Simulation summary

Task: estimate the GGA-PBEsol result for BeLa2As2Te [P-6m2].
Answer: lattice constant a 4.595 Å, lattice constant c 10.75 Å, density 4.765 g/cm³ and mean distance to the nearest neighbour 2.566 Å

Q: What does GGA-PBEsol give for CuAsF4 [Cmmm] (under 6 GPa)?
A: The lattice constant a is 6.562 Å, the lattice constant b is 6.760 Å, the lattice constant c is 3.354 Å, the density is 4.787 g/cm³, the mean distance to the nearest neighbour is 2.020 Å and the shortest distance from As to its first shell of neighbours is 1.984 Å.

Task: estimate the rev-vdW-DF2 result for SnVMoSe6 [P3m1].
Answer: lattice constant a 3.561 Å, lattice constant c 18.14 Å, density 6.165 g/cm³ and mean distance to the nearest neighbour 2.596 Å

Task: estimate the GGA-PBE result for delta′-dititanium nitride.
Answer: lattice constant a 4.148 Å, lattice constant c 8.874 Å, density 4.773 g/cm³, mean distance to the nearest neighbour 2.052 Å, shortest distance from N to its first shell of neighbours 2.052 Å and longest distance from N to its first shell of neighbours 2.081 Å
When it is measured, a = 4.14, c = 8.805 Å (α, tetragonal). When Ti2N (P42/mnm) is measured, the density is 4.91 g/cm³ (X-ray density).

Q: What does GGA-PBE give for TaNbRu2 [P4/mmm]?
A: The lattice constant a is 3.060 Å, the lattice constant c is 6.862 Å, the density is 12.30 g/cm³ and the mean distance to the nearest neighbour is 2.725 Å.

Task: estimate the r²SCAN result for InH2F [P4/mmm] (+0.75% uniaxial strain along [001]).
Answer: lattice constant a 3.750 Å, lattice constant c 4.322 Å, density 3.710 g/cm³, mean distance to the nearest neighbour 1.947 Å, shortest distance from H to its first shell of neighbours 1.875 Å and longest distance from H to its first shell of neighbours 1.875 Å

Task: estimate the PBE+D3(BJ) result for InGa7Se8 [P3m1].
Answer: lattice constant a 3.808 Å, lattice constant c 32.00 Å, density 5.101 g/cm³ and mean distance to the nearest neighbour 2.492 Å

Q: What does GGA-PBEsol give for TiVSi4 [Amm2] ((010) in-plane biaxial strain of +2.4%)?
A: The lattice constant a is 3.637 Å, the lattice constant b is 3.394 Å, the lattice constant c is 13.33 Å, the density is 4.263 g/cm³, the mean distance to the nearest neighbour is 2.486 Å and the shortest distance from Si to its first shell of neighbours is 2.409 Å.

Task: estimate the GGA-PBEsol result for Cs3Cu8Se6 [C2/m].
Answer: lattice constant a 18.79 Å, lattice constant b 3.977 Å, lattice constant c 10.37 Å, density 6.250 g/cm³, mean distance to the nearest neighbour 2.585 Å and β of the conventional cell 108.8 °
In the lab, Cs3Cu8Se6 (C2/m) shows a = 19.076, b = 4.078, c = 10.449 Å (diffraction, on the paper's own axes).

Task: estimate the GGA-PBEsol result for CoZn5O6 [P3m1] ((0001) in-plane biaxial strain of +2%).
Answer: lattice constant a 3.287 Å, lattice constant c 15.37 Å, density 5.564 g/cm³, mean distance to the nearest neighbour 1.978 Å, shortest distance from Co to its first shell of neighbours 1.956 Å and longest distance from Co to its first shell of neighbours 1.973 Å

Q: What does GGA-PBE give for TiMoCN [P3m1] (under uniaxial strain of +0.5% in the [0001] direction)?
A: The lattice constant a is 2.944 Å, the lattice constant c is 5.514 Å, the density is 6.815 g/cm³, the mean distance to the nearest neighbour is 2.156 Å, the shortest distance from Mo to its first shell of neighbours is 2.172 Å and the longest distance from Mo to its first shell of neighbours is 2.243 Å.

Q: What does PBE+U give for Zn2BiCo3O8 [R-3m]?
A: The lattice constant a is 6.060 Å and the lattice constant c is 15.50 Å.